DFT results

Calculations on CoNiTe2O2 [P4mm] (+1.2% biaxial strain in the (001) plane) with r²SCAN (remark: doubtful; without LO-TO splitting) yield a highest Γ-point phonon frequency of 530 cm⁻¹.

With PBEsol, we obtain for As2O3 [P31c] (at 2.5 GPa) (remark: without LO-TO splitting) a highest Γ-point phonon frequency of 723 cm⁻¹. Experimentally, As2O3 (P21/c) at ambient pressure has a highest zone-centre phonon of 814 cm⁻¹ (Raman).

Calculations on Mg5ZnS2Te4 [P3m1] (+2.4% biaxial strain in the (0001) plane, other dimensions held) with PET-MAD-S 1.6 (machine-learned potential) (remark: without LO-TO splitting) yield a highest Γ-point phonon frequency of 358 cm⁻¹.

With PBEsol, we obtain for Ta5Au [Cmmm] (remark: without LO-TO splitting) a highest Γ-point phonon frequency of 184 cm⁻¹.